First-principles data

MgAu2IrO4 (P2/m)
functional: r2SCAN
mass density: 11.06 g cm⁻³
E_hull (compound itself excluded from the hull): 29 meV/atom
density of states at the Fermi level: 0.50 per eV per atom

cubic spinel Co2MnO4
functional: r2SCAN+U
net magnetic moment μ: 0.00 Bohr magnetons per atom
measured: saturation moment per atom = 0.0057 μB (spinel)

K4LiTlO4 (I222)
functional: r2SCAN
volume: 17.9 A^3/atom

KNi4Be2As2 (I4/mmm)
functional: r2SCAN
mass density: 5.57 g cm⁻³
E_hull (compound itself excluded from the hull): 71 meV/atom
energy of cohesion: 4.03 eV atom⁻¹
density of states at the Fermi level: 0.70 per eV per atom

Ag2HgBr4 (Cmmm)
functional: PBEsol, from the elastic constants
compressional wave speed in the polycrystal: 2.62 km/s
shear-wave speed in the polycrystal: 1.20 km/s
Debye temperature θ_D calculated from elastic constants: 136 K

KAgSe (P63/mmc)
functional: r2SCAN
volume: 27.3 A^3/atom
measured: KAgSe (P4/nmm): volume = 25.84 Å³/atom (diffraction)

ZnCN2 (I-4m2)
functional: HSE06
theoretical minimum vertical gap between the valence and conduction bands: 4.99 eV

NaFe2O2N (P21)
functional: r2SCAN
highest magnetic moment on any atom: 3.40 Bohr magnetons
J_s: 0.00 T
energy advantage of parallel spin alignment over the best alternative arrangement: -618 meV per magnetic atom

RuPb2H6 (Fm-3m)
functional: r2SCAN
ΔE_f: 0.09 eV atom⁻¹

double perovskite Ca2MnWO6
functional: HSE06
theoretical band-gap energy: 3.15 eV

CrO2 (Pmmn)
functional: PBE
theoretical band-gap energy: 0.00 eV

Cs5IBr4 (C2/m), gap: HSE06
functional: the Bethe-Salpeter equation (on r2SCAN's bands)
BSE binding energy of the lowest singlet exciton: 0.677 eV

Ba2BiF (P4/nmm)
functional: r2SCAN
volume: 33.7 A^3/atom

Li2MnBr6 (R-3)
functional: r2SCAN+rVV10
net magnetic moment μ: 0.33 Bohr magnetons per atom

MgVGe (I4/mmm)
functional: r2SCAN
mass density: 4.84 g cm⁻³
energy of cohesion: 3.69 eV atom⁻¹
density of states at the Fermi level: 0.491 per eV per atom

VCo2Pt2 (I4/mmm)
functional: r2SCAN
mass density: 14.14 g cm⁻³
energy of cohesion: 5.39 eV atom⁻¹
density of states at the Fermi level: 0.768 per eV per atom